{"formula": "cubic perovskite STO", "case": "Mg atom occupying a Ti lattice site (Mg_Ti), 1 in 7", "xc": "HSE06", "calculated largest eigenvalue gap in the neighborhood of the Fermi level [eV]": 3.369, "calculated energy gap between occupied and unoccupied states [eV]": 0.000, "net spin magnetic moment per cell [μB]": 1.995, "largest atomic spin magnetic moment [μB]": 0.116, "observed": "undoped SrTiO3 (perovskite, Pm-3m): band gap 3.1 eV (indirect)"}
{"formula": "Ca2Pt4Zn3Sn", "sg": "P-4m2", "case": "Al substituting for Zn (5-fold site), 1 in 12", "xc": "r2SCAN", "substitution energy E_sub [eV]": -1.19}
{"formula": "V2Ti2O7", "sg": "C2/m", "xc": "PBEsol+DMFT", "long-time d-shell moment in the paramagnet (maximum over sites) [μB]": 1.945, "maximum equal-time d-shell moment [μB]": 2.150}
{"formula": "MgHf2Rh4Zn", "sg": "R-3m", "case": "neutral Rh on the Zn site (Rh_Zn), 32-atom cell", "xc": "r2SCAN", "mean outward displacement of first-shell atoms from the defect site [angstrom]": 0.064, "maximum host-atom displacement [angstrom]": 0.066}
{"formula": "ordered Hf3.5Ti0.5Mo3", "sg": "Pm", "xc": "HISS", "DOS within ~0.4 eV of EF [states/eV per atom]": 0.744}
{"formula": "MgCd3Ti4N8", "sg": "P1", "xc": "HSE06", "density ρ [g cm⁻³]": 5.118, "nearest-neighbor distance averaged over all atoms [angstrom]": 1.985, "unit cell dimension a [angstrom]": 5.417, "b-axis lattice constant [angstrom]": 5.818, "c-axis length [angstrom]": 6.848, "average distance from Cd to its 4 nearest neighbors [angstrom]": 2.270}
{"formula": "Li3BiO4", "sg": "P2/c", "case": "F substituting for O (6-fold site), 12.5% F", "xc": "PBEsol", "remark": "doubtful: the moment doesn't fit the electron count, so bands are partly filled on this k-mesh", "net spin magnetic moment per cell [μB]": 0.820, "largest atomic spin magnetic moment [μB]": 0.175}
{"formula": "TaMoS2Se2", "case": "nanosheet", "xc": "r2SCAN", "DOS within ~0.4 eV of EF [states/eV per atom]": 0.469}
{"formula": "Bi2OS2", "sg": "P4/nmm", "case": "P atom occupying a S lattice site (P_S) (1-fold site), 5% P", "xc": "DD-RSH-CAM", "remark": "doubtful", "calculated largest eigenvalue gap in the neighborhood of the Fermi level [eV]": 0.758, "observed": "Bi2OS2 (P4/nmm): optical gap 0.99 eV (from a Tauc plot that assumes a direct transition, at an unstated temperature, by diffuse reflectance, on a powder)"}
{"formula": "YNbN2 (1 0 0) surface", "sg": "Pnma", "case": "14.0 Å film", "xc": "r2SCAN", "nearest-neighbor distance averaged over all atoms [angstrom]": 2.100, "slab thickness between the outermost nuclei [angstrom]": 12.92, "minimum distance between any two atoms [angstrom]": 1.805}
{"formula": "LaZnSbS", "sg": "R-3m", "case": "P atom occupying a Sb lattice site (P_Sb), 1 in 8", "xc": "HSE06", "calculated largest eigenvalue gap in the neighborhood of the Fermi level [eV]": 0.365, "calculated energy gap between occupied and unoccupied states [eV]": 0.365}
{"formula": "Mg2Hf2Ti", "sg": "I4/mmm", "case": "Li atom occupying a Mg lattice site (Li_Mg), 1 in 10", "xc": "r2SCAN", "unit cell dimension a [angstrom]": 3.019, "c-axis length [angstrom]": 23.18, "average distance from the dopant site to its 12 nearest neighbors [angstrom]": 3.170, "relative variation of the volume per atom [%]": -0.486}
{"formula": "ZrTiN", "sg": "Pmmn", "case": "Hf atom occupying a Zr lattice site (Hf_Zr), 12.5% Hf", "xc": "v2-sregTM", "DOS within ~0.4 eV of EF [states/eV per atom]": 0.689}
{"formula": "L12 VCo3", "xc": "LDA", "DOS within ~0.4 eV of EF [states/eV per atom]": 1.027}
{"formula": "Rb2AsOF5 (1 0 0) surface", "sg": "I4mm", "case": "11.8 Å film", "xc": "r2SCAN+D3(BJ)", "surface energy σ [J m-2]": 0.26}
{"formula": "BaSrNiF6", "sg": "P3m1", "xc": "HSE06", "Debye temperature derived from elastic moduli [K]": 311.4}
{"formula": "Tl2HgBr4", "sg": "C2/m", "case": "(001) surface, 22.2 Å film", "xc": "r2SCAN", "calculated bandgap energy [eV]": 2.36}
{"formula": "double perovskite Ba2YMoO6 (1 1 0) surface", "case": "11.8 Å film", "xc": "PBEsol", "DOS within ~0.2 eV of EF [states/eV per atom]": 0.495}
{"formula": "MnFeNiGa (1 1 0) surface", "sg": "F-43m", "case": "6.0 Å film", "xc": "PBEsol", "remark": "doubtful", "surface energy σ [J m-2]": 2.27}
{"formula": "Ti5Co6Cu (0 0 1) surface", "sg": "Immm", "case": "18.1 Å film", "xc": "vdW-DF-cx", "DOS within ~0.2 eV of EF [states/eV per atom]": 0.798}
{"formula": "Ti2Nb", "sg": "I4/mmm", "case": "(001) surface, 4.4 Å film", "xc": "PBEsol", "electron work function [eV]": 3.34}
{"formula": "YScSi", "sg": "I4/mmm", "xc": "SevenNet-l3i5 (machine-learned potential)", "remark": "without LO-TO splitting", "ω_max(Γ) [1/cm]": 250}
{"formula": "Mg3Ga", "sg": "Pmmn", "case": "Hg atom occupying a Ga lattice site (Hg_Ga), 1 in 8", "xc": "r2SCAN", "substitution energy E_sub [eV]": -0.33}
{"formula": "TiRu4Al3", "sg": "I4/mmm", "case": "Co atom occupying a Ru lattice site (Co_Ru), 1 in 16", "xc": "r2SCAN", "substitution energy E_sub [eV]": 0.43}